Calculated properties

r2SCAN meta-GGA predicts that SnGe6Se3Te4 [#160] (remark: doubtful: it includes the strain energy of another functional's geometry) has a formation energy of -0.10 eV per atom.
r2SCAN meta-GGA predicts that La2O3 [#62] has a mean electron effective mass of 0.83 electron masses.
rev-vdW-DF2 predicts that W3S2Se4 [#156] (+1% uniaxial strain along [11-20]) has a hole mass (harmonic mean over directions) of 0.910 m_e, an energy relative to the unstrained cell of 1.131 meV/atom and a uniaxial stress, positive in tension of 1.850 GPa.
MS-PBEl predicts that Y2Co5As2 [P4/mmm] (on the lattice of Y2Co5P2) has a computed band gap of 0.00 eV.
SevenNet-l3i5 (machine-learned potential) gives Al3As2Se [#164] a shear modulus (Hill average) of 35.25 GPa, a Young's modulus (Hill average) of 92.19 GPa, an elastic constant C11 of 123.0 GPa, an elastic constant C12 of 58.58 GPa, an elastic constant C13 of 57.93 GPa and an elastic constant C33 of 123.9 GPa.
r2SCAN+SOC gives Hf2NbVN4 [#8] a density of states within about 0.4 eV of the Fermi level of 0.249 states/eV per atom.
SevenNet-0 (machine-learned potential) predicts that Pb3ZnSe2Te2 [#166] (remark: without LO-TO splitting) has a highest zone-center phonon frequency of 146 cm⁻¹.
GGA-PBEsol gives NbWCN [#156] (at 9 GPa) a volume of 10.3 Å³ per atom.
r2SCAN meta-GGA predicts that AgTeS2 [#31] (+2% biaxial strain in the (010) plane, other dimensions held) has a mean distance to the nearest neighbour of 2.375 Å, a shortest distance from Te to its first shell of neighbours of 2.316 Å and a longest distance from Te to its first shell of neighbours of 2.380 Å.
HSE06 hybrid DFT predicts that Rb2HgSnSe4 [#121] has a volume of 31.8 Å³ per atom.
HSE06 hybrid DFT predicts that Al3GaBP5 [#8] (-1% uniaxial strain along [001]) has a longest distance from B to its first shell of neighbours of 2.151 Å and a mean transverse strain of 0.309 %.
HSE12s gives zircon-type LuVO4 [#141] a computed band gap of 4.83 eV. Experiment gives it a band gap of 3.87 eV (luminescence excitation spectra).
GAM gives TiNi5Cu2 [I4/mmm] (+1.6% biaxial strain in the (001) plane) a computed band gap of 0.00 eV.
PET-OMat-S (machine-learned potential) gives YSc2Pb4 [#71] (remark: doubtful: it relaxed to a cell whose proportions differ from the given one's by over 8%; without LO-TO splitting) a highest zone-center phonon frequency of 203 cm⁻¹.
GGA-PBEsol gives PtHg5 [#189] a density of states within about 0.2 eV of the Fermi level of 0.335 states/eV per atom.
GGA-PBEsol gives A15 Nb3Sn [Pm-3n] (+1.6% uniaxial strain along [001]) a volume of 18.2 Å³ per atom. In experiments on unstrained Nb3Sn (Pm-3n), the volume is 18.64 Å³/atom (diffraction).